First-principles data

Formula & Symmetry & Case & Theory & Remark & Result & observed \\
\hline
Nb4W2Mo3 & No. 164 & Zr substitutional on Nb (ZrNb) (14-fold site), 1 out of 16 & v2-sregTM & doubtful: the average over energy may be far from the value at the Fermi level itself, and can even change the other way & average DOS within approximately ±0.4 eV of the Fermi level 0.635 states/eV per atom & - \\
Rh3Ga4 & No. 166 & neutral Rh monovacancy (VRh) (11-fold site), 28-site supercell & PBEsol & - & average DOS within approximately ±0.4 eV of the Fermi level 0.415 states/eV per atom & - \\
AgCd3PS6 & No. 9 & neutral Li interstitial (Li_i), relative to the pure elements, supercell of 44 atoms & HSE06 & doubtful: it includes the strain energy of another functional's geometry & energy of formation -0.2 eV & - \\
Y2Pt2Bi & P4/mbm & neutral Pt-on-Y antisite, 30-atom cell, from the pure elements & rev-vdW-DF2 & doubtful: it includes the strain energy of another functional's geometry & energy of formation 3.0 eV & - \\
Ag7Cu & No. 139 & - & r2SCAN & - & unit-cell parameter a 4.070 Å; c-axis length 16.02 Å & - \\
MgRh2 & No. 227 & - & r2SCAN & - & unit-cell parameter a 7.237 Å & - \\
BeCdSn2As4 & No. 121 & - & vdW-DF3-opt2 & doubtful: it includes the strain energy of another functional's geometry & enthalpy of formation -0.1 eV/atom & - \\
Si5CGe4 & Cm & (010) surface, 7.5 Å film & LDA & - & average DOS within approximately ±0.2 eV of the Fermi level 0.169 states/eV per atom & - \\
NbMo5 & No. 12 & (010)-oriented surface, 8.9 Å thick layer & PBEsol & - & surface energy σ 3.0 J/m2 & - \\
V4CrMn & No. 123 & neutral vanadium monovacancy (v_V) (next to 1 Cr, 4 Mn and 9 V), 24-site supercell & mBEEF & - & average DOS within approximately ±0.4 eV of the Fermi level 1.033 states/eV per atom & - \\
TaIrSi & No. 62 & (110)-oriented surface, 9.7 Å thick layer & r2SCAN+SOC & - & vacuum work function 4.5 eV & - \\
TaSn2 & No. 140 & - & r2SCAN & - & average volume per atom 22 Å3/atom & TaSn2 (Fddd): volume = 22.04 Å³/atom (diffraction) \\
CSiO4 & No. 4 & - & HSE06@PBE & - & calculated maximum gap around the Fermi energy 8.624 eV; calculated highest occupied to lowest unoccupied eigenvalue gap 8.624 eV & - \\
Ti8Ru6CuAg & No. 42 & - & SCAN+rVV10 & doubtful: it includes the strain energy of another functional's geometry & enthalpy of formation -0.7 eV/atom & - \\
In4Ga3N7 & No. 8 & As substitutional on N (AsN) (site 6 of 7), 1 out of 21 & PBEsol & - & calculated highest occupied to lowest unoccupied eigenvalue gap 0.000 eV & - \\
La2Cu5PdNi4 & No. 65 & - & r2SCAN & - & average volume per atom 15 Å3/atom & - \\
Sc2TiO5 & Cmcm & (001) surface, 15.0 Å film & HSE03 & - & CBM depth below vacuum 3.6 eV & - \\
WNi12Zn3 & No. 123 & - & PET-OMat-S (machine-learned potential) & - & compression modulus 185 GPa & - \\
PbCdSeTe & No. 1 & Al substitutional on Pb (AlPb) (next to 3 Se), 1 out of 9 & r2SCAN+rVV10 & - & calculated maximum gap around the Fermi energy 0.938 eV; calculated highest occupied to lowest unoccupied eigenvalue gap 0.000 eV & - \\
PtAu & No. 129 & neutral Pt monovacancy (VPt), Pt-rich case, periodic cell with 36 atoms & SG4 & doubtful: it includes the strain energy of another functional's geometry & energy of formation 1.4 eV & - \\
ZrTi2Sn2S10 & - & 2D form & HSE06 & - & VBM depth below vacuum 7.1 eV & - \\
Y2Cu2GeSn & No. 156 & (11-20)-oriented surface, 8.7 Å thick layer & BEEF-vdW & - & vacuum work function 3.9 eV & - \\
Fe5Pt2PdNi2 & No. 123 & (110)-oriented surface, 5.6 Å thick layer & r2SCAN & - & vacuum work function 4.8 eV & - \\
AgAl3 & No. 59 & - & r2SCAN+rVV10 & - & average DOS within approximately ±0.2 eV of the Fermi level 0.280 states/eV per atom & - \\